Compound; Symmetry; Case; Theory; Remark; Result; measured
Cu2InAl3; Fmm2; (110) surface, 8.6 Å film; DFT (PBEsol); doubtful; density of states N(E) averaged over approximately EF ± 0.2 eV 0.319 states/eV per atom; -
TiNiSi2; #59; (001) surface plane, 9.7 Å thick film; r2SCAN meta-GGA; doubtful: it includes the strain energy of another functional's geometry; surface energy σ 1.23 J/m^2; -
CuCr2Se4; #141; Zn substituting for Cu, on 1 of 4 sublattice sites; DFT (PBEsol); -; "density of states N(E) averaged over approximately EF ± 0.4 eV 0.308 states/eV per atom; DOS spin polarization near EF 71.07 %; M_tot per cell 21.21 Bohr magnetons; maximum site-projected spin moment 2.653 Bohr magnetons"; -
FeB-type titanium monoboride; -; (001) surface plane, 4.5 Å thick film; DFT (PBEsol); -; "nearest-neighbor distance averaged over all atoms 1.960 Å; geometric slab thickness excluding atomic radii 3.317 Å; min. internuclear distance 1.747 Å"; -
Cd4Se2STe; #25; -; DFT (PBE); -; average nearest-neighbor distance around Se (CN = 4) 2.693 Å; -
FeNbO2Se2; #10; 2D sheet, 2 layers thick; rev-vdW-DF2; -; magnetization M 0.47 μB per atom; -
GeBiSbTe4; Cm; sheet, 1 layer; PBE+rVV10L; -; computed energy gap 0.33 eV; bulk GeBiSbTe4 (trigonal, R-3m): band gap = 0.2 eV
SrCaBr2Cl2; #160; -; rev-vdW-DF2; -; E_f -2.49 eV atom⁻¹; -
AuCuInSn; #156; -; DFT-LDA; -; density of states N(E) averaged over approximately EF ± 0.4 eV 0.343 states/eV per atom; -
FeCoSi4; #166; -; DFT (PBE); -; "unit-cell parameter a 3.802 Å; c-axis length 18.59 Å; density ρ 4.861 g cm⁻³; nearest-neighbor distance averaged over all atoms 2.326 Å; min. internuclear distance 2.326 Å"; -
HgSn3; #194; (0001) surface plane, 5.5 Å thick film; r2SCAN meta-GGA; doubtful: it includes the strain energy of another functional's geometry; surface energy σ 0.27 J/m^2; -
Au; Im-3m; (110) surface, 9.2 Å film; DFT (PBEsol); -; "nearest-neighbor distance averaged over all atoms 2.799 Å; geometric slab thickness excluding atomic radii 6.855 Å; min. internuclear distance 2.791 Å"; -
ordered Ge0.5Si0.5O2; #65; (010) surface plane, 6.1 Å thick film; DFT (PBEsol); -; E_vac − E_CBM 5.59 eV; -
WTiO4; Cmmm; (010) surface, 3.4 Å film; DFT (PBEsol); -; "nearest-neighbor distance averaged over all atoms 1.926 Å; geometric slab thickness excluding atomic radii 2.582 Å; min. internuclear distance 1.919 Å"; -
In5GaAs6; #38; -; revPBE; -; density of states N(E) averaged over approximately EF ± 0.4 eV 0.304 states/eV per atom; -
Pd5Pt3GeSi7; Pm; -; PET-MAD-S 1.6 (machine-learned potential); -; "arithmetic mean of the Voigt and Reuss shear moduli 70.31 GPa; Young's modulus (Voigt–Reuss–Hill average) 183.3 GPa; highest Γ-point phonon frequency of the simulation cell 383.5 1/cm; Pt8GeSi7–Pd8GeSi7 mixing energy (Pm endmembers as reference) -14.78 meV per atom"; -
ordered In0.8Al0.2As; #160; (11-20) surface plane, 8.5 Å thick film; PBEsol+D3(BJ); -; VBM depth below vacuum 5.01 eV; -
Ni2CuSn; #38; Pb substituting for Sn (site 1 of 2), on 1 of 8 sublattice sites; r2SCAN meta-GGA; -; density of states N(E) averaged over approximately EF ± 0.4 eV 0.591 states/eV per atom; -
Si2GeSn; R3m; -; DFT (PBE); -; density of states N(E) averaged over approximately EF ± 0.4 eV 0.092 states/eV per atom; -
costibite cobalt sulfoantimonide; #31; (100) surface plane, 5.4 Å thick film; DFT (PBEsol); -; magnetization M 0.12 μB per atom; -
Bi4Sb2S9; -; 2D sheet; PET-OMAD-S (machine-learned potential); -; E_f -0.34 eV atom⁻¹; -
4H-gallium monoselenide; -; -; PBE+D3(BJ); -; mean atomic volume 24.6 Å³/atom; volume = 24.41 Å³/atom (diffraction)
ordered Mg0.5Cd0.5Te; #122; -; DFT-LDA; -; "elastic stiffness coefficient c44 18.38 GPa; Poisson's ratio (Voigt–Reuss–Hill average) 0.362; speed of sound (longitudinal, polycrystalline) 3.510 km/s; vt (polycrystal) 1.634 km/s; Debye characteristic temperature from elastic data 170.8 K"; -
zinc blende ZnS; #216; -; HSE06@PBE; -; computed energy gap 3.56 eV; band gap = 3.6 eV (β, 0 K)
molybdenum tetraboride (MoB4); #71; (110) surface plane, 10.1 Å thick film; PET-OMat-S (machine-learned potential); -; surface energy σ 1.86 J/m^2; -
HfWO4; #65; -; DFT (PBE); -; "unit-cell parameter a 6.820 Å; unit-cell edge length b 6.997 Å; c-axis length 3.062 Å; density ρ 9.690 g cm⁻³; nearest-neighbor distance averaged over all atoms 2.045 Å; min. internuclear distance 2.020 Å"; -
NiPS3; C2/m; -; PBE+D3(BJ); -; maximum site-projected spin moment 1.078 Bohr magnetons; ordered moment = 1.05 μB (monoclinic layered honeycomb, for Ni, quoted from earlier experiment)
yttrium trichloride (YCl3); #12; -; DFT (PBE); -; computed minimum direct band gap 4.620 eV; -
L10 NiFe; -; (110) surface plane, 8.7 Å thick film; r2SCAN meta-GGA; -; "density of states N(E) averaged over approximately EF ± 0.2 eV 0.738 states/eV per atom; DOS spin polarization near EF -60.88 %; maximum site-projected spin moment 3.121 Bohr magnetons"; -
B31 nickel monosilicide; -; -; DFT (PBEsol); -; density of states N(E) averaged over approximately EF ± 0.4 eV 0.287 states/eV per atom; -
MgSn3Se4; #221; -; DFT-LDA; -; density of states N(E) averaged over approximately EF ± 0.4 eV 0.089 states/eV per atom; -
AgCuBr2; #160; Hg substituting for Ag, on 1 of 7 sublattice sites; PBE+D4; doubtful: it includes the strain energy of another functional's geometry; substitutional energy 0.16 eV; -